Calculated properties

Q: What does PET-OMat-S (machine-learned potential) give for CrWSn2S8 (Pmm2, No. 25) (remark: doubtful: the cells may differ in a second way, such as a distortion that only some of them made, so their differences needn't come from the stated change)?
A: The volume is 21.2 Å³/atom.

Q: What does DFT-PBE give for Y2Ga5BN8 (P3m1) (at 9 GPa)?
A: The volume is 11.9 Å³/atom.

Q: What does DFT-PBE give for NbSi3C2Ge2 (P3m1, No. 156) (at 4 gigapascals)?
A: The volume is 14.1 Å³/atom.

Q: What does DFT-PBE give for Al3NPAs (P3m1, No. 156)?
A: The volume is 18.0 Å³/atom.

Task: estimate the DFT-PBE result for HfZr2TiSi4 (Pm).
Answer: volume 17.0 Å³/atom

Q: What does MACE-MPA-0 (machine-learned potential) give for Al4CuRh (I422, No. 97)?
A: The volume is 15.2 Å³/atom.

Q: What does CHGNet 0.3.0 (machine-learned potential) give for Zn2SeS (P-4m2, No. 115) (+2% (001) biaxial strain)?
A: The volume is 22.2 Å³/atom.

Q: What does RPBE give for SnGe3 (P-3m1) (+1.6% biaxial strain in the (0001) plane)?
A: The volume is 28.4 Å³/atom.

In the lab, unstrained PdRb2I6 (Fm-3m) shows a volume of 38.87 Å³/atom (diffraction).
Q: What does DFT-PBEsol give for vacancy-ordered double perovskite PdRb2I6 (uniaxial strain ∥ [111]: +3%)?
A: The volume is 38.0 Å³/atom.

Task: estimate the vdW-DF-cx result for W4S5Te3 (P3m1) (+2% uniaxial strain along [1-100]).
Answer: volume 20.5 Å³/atom

When unstrained InYBa2Se5 (Cmc21) is measured, the volume is 29.37 Å³/atom (153 K, diffraction).
Q: What does PET-MAD-S 1.6 (machine-learned potential) give for InYBa2Se5 (Cmc21, No. 36) (+0.5% (001) biaxial strain)?
A: The volume is 30.5 Å³/atom.

Q: What does SevenNet-l3i5 (machine-learned potential) give for FeLaS3 (Pm-3m, No. 221)?
A: The volume is 18.5 Å³/atom.

In the lab, unstrained GaAs (F-43m) shows a volume of 22.59 Å³/atom (diffraction).
Q: What does MS2 give for 2H-GaAs (-3% (0001) biaxial strain)?
A: The volume is 21.9 Å³/atom.

Task: estimate the PBE+U result for V2MnCdO6 (Pc, No. 7).
Answer: volume 10.9 Å³/atom

Task: estimate the DFT (LDA) result for WMoO6 (P4/mmm) (at 12 GPa).
Answer: volume 12.8 Å³/atom

Task: estimate the SevenNet-0 (machine-learned potential) result for Ga2InN3 (Cm, No. 8) (-2% (100) biaxial strain).
Answer: volume 12.8 Å³/atom